Simulation summary

Measurements on unstrained NbAs (I41md) find a volume of 17.39 Å³/atom (diffraction). PET-MAD-S 1.6 (machine-learned potential) predicts that NbAs (I41md) (-1.2% biaxial strain in the (100) plane) has an average volume per atom of 17 Å3/atom.
MACE-MPA-0 (machine-learned potential) gives Al2LaMg (P4/mmm) an elastic stiffness coefficient c44 of 47.06 GPa, an isotropic Poisson ratio (VRH) of 0.193, a polycrystalline longitudinal elastic wave velocity vl of 5.382 km s⁻¹, a transverse sound velocity vt of the polycrystalline aggregate of 3.321 km s⁻¹ and a Debye temperature from elastic wave velocities of 380.5 K.
r2SCAN meta-GGA gives ordered Cd0.8Mg0.2S (R3m) (remark: without LO-TO splitting) a highest optical phonon frequency at Γ of 372 cm^-1.
DFT-LDA gives ZrW2MoSi8 (Pmmm) (remark: doubtful: it includes the strain energy of another functional's geometry) an enthalpy of formation of -0.5 eV per atom.
r2SCAN meta-GGA gives Pb3SiGe4 (Amm2) an electronic density of states near the Fermi level (within about 0.2 eV) of 0.144 states/eV per atom.
MACE-MPA-0 (machine-learned potential) gives Zn2PdY3 (P4/mmm) an average volume per atom of 23 Å3/atom.
WC predicts that Cs2AuF (R-3m) has an elastic stiffness coefficient c13 of 14.04 GPa, an elastic stiffness coefficient c33 of 29.71 GPa, an elastic stiffness coefficient c44 of 11.95 GPa, an isotropic Poisson ratio (VRH) of 0.326, a polycrystalline longitudinal elastic wave velocity vl of 2.054 km s⁻¹ and a transverse sound velocity vt of the polycrystalline aggregate of 1.043 km s⁻¹.
r2SCAN meta-GGA gives PtCdAg2 (P-6m2) (remark: doubtful) a resistivity ρ at 300 K of 6 μΩ-cm.
DFT (PBEsol) predicts that ZnRh2Pt (I4/mmm) has a ρλ figure of merit for basal-plane transport of 13.34 10⁻¹⁶ Ω m², a ρλ along the c-axis of 18.01 10⁻¹⁶ Ω m², an isotropic Poisson ratio (VRH) of 0.326, a polycrystalline longitudinal elastic wave velocity vl of 5.144 km s⁻¹, a transverse sound velocity vt of the polycrystalline aggregate of 2.612 km s⁻¹ and a Debye temperature from elastic wave velocities of 363.5 K.
DFT (PBEsol) gives Y3SbS2 (Immm) an electronic density of states near the Fermi level (within about 0.2 eV) of 0.395 states/eV per atom, a modulus of rigidity (Hill average) of 46.58 GPa, a Hill-averaged Young's modulus of 118.2 GPa, an isotropic Poisson ratio (VRH) of 0.269, a polycrystalline longitudinal elastic wave velocity vl of 5.216 km s⁻¹ and a transverse sound velocity vt of the polycrystalline aggregate of 2.933 km s⁻¹.
EAM (force field) gives Cu2NiPt (P4/mmm) a lowest zone-centre optic mode frequency (negative when imaginary) of 144.9 cm^-1.
WC gives Ru4Mo3Ti (P-6m2) a theoretical bandgap of 0.0 eV.
HISS predicts that Cd2ZnSeTe2 (I-4m2) has a theoretical bandgap of 1.9 eV.
HISS predicts that Sn4InSr (C2/m) has an electronic density of states near the Fermi level (within about 0.4 eV) of 0.332 states/eV per atom.
Experimentally, ZrB2 (P6/mmm) has a volume of 10.18 Å³/atom (diffraction). HSE06 hybrid DFT gives AlB2-type zirconium diboride an average volume per atom of 10 Å3/atom.
PET-OMat-S (machine-learned potential) predicts that Al3GaN3As (Pm) (uniaxial strain ∥ [100]: +0.8%) has an average volume per atom of 13 Å3/atom.
r2SCAN+SOC gives Cu3Ba2 (R-3m) an enthalpy of formation of 0.1 eV per atom.
r2SCAN meta-GGA predicts that PbSi5C6 (P31m) has an enthalpy of formation of 0.0 eV per atom.
HSE12 gives ordered ZnTe0.5Se0.5 (Cm) a transverse sound velocity vt of the polycrystalline aggregate of 1.494 km s⁻¹ and a Debye temperature from elastic wave velocities of 160.2 K.
DFT (PBEsol) gives VTiHfN3 (P3m1) an enthalpy of formation of -1.6 eV per atom.
DFT (PBEsol) predicts that Ga4N2AsSb (Pmm2) has an enthalpy of formation of 0.0 eV per atom.
rVV10 gives ZrAg2Cl6 (R-3) (biaxially strained by -2% in the (0001) plane) a lowest zone-centre optic mode frequency (negative when imaginary) of 32.91 cm^-1.
r2SCAN meta-GGA predicts that Al2Ga2Ca2Se3S5 (P1) has a ρ_calc of 3.309 g/cm³, an average nearest-neighbor distance of 2.367 Å, a lattice constant a of 6.930 Å, a b-axis length of 6.932 Å, a c-axis lattice parameter of 7.623 Å and a mean bond length at the S site for 2-fold coordination of 2.288 Å.
r2SCAN meta-GGA gives fergusonite lutetium niobate (C2/c) a lowest zone-centre optic mode frequency (negative when imaginary) of 113.5 cm^-1, a κl,avg (300 K) of 4.908 W/m·K and an average κL at 300 K (isotopically pure) of 4.910 W/m·K.
optB88-vdW predicts that La3AsPSe (C2/c) has an electronic density of states near the Fermi level (within about 0.4 eV) of 0.372 states/eV per atom.
r2SCAN meta-GGA predicts that IrRb4O4 (C2/m) has an enthalpy of formation of -1.3 eV per atom.
DFT (PBEsol) predicts that SrCu2S2 (I4/mmm) has an electron band mass of 0.26 mₑ.
r2SCAN meta-GGA predicts that YRh2NiB (P4/mmm) has an average volume per atom of 14 Å3/atom.
HISS predicts that Pt8Mn (I4/mmm) has a net magnetic moment μ of 0.9 μB/atom.
HSE06 hybrid DFT predicts that GaPTe3Se (P1) has a highest Γ-point phonon frequency of the simulation cell of 421.5 cm^-1.
PET-OMat-S (machine-learned potential) gives C15 NbCr2 (Fd-3m) (+1.6% uniaxial strain along [001]) (remark: without LO-TO splitting) a highest optical phonon frequency at Γ of 386 cm^-1.
Measurements on RuAl (Pm-3m) find a band gap of 0 eV (metallic, no gap). r2SCAN meta-GGA gives RuAl (P4mm) a theoretical bandgap of 0.0 eV.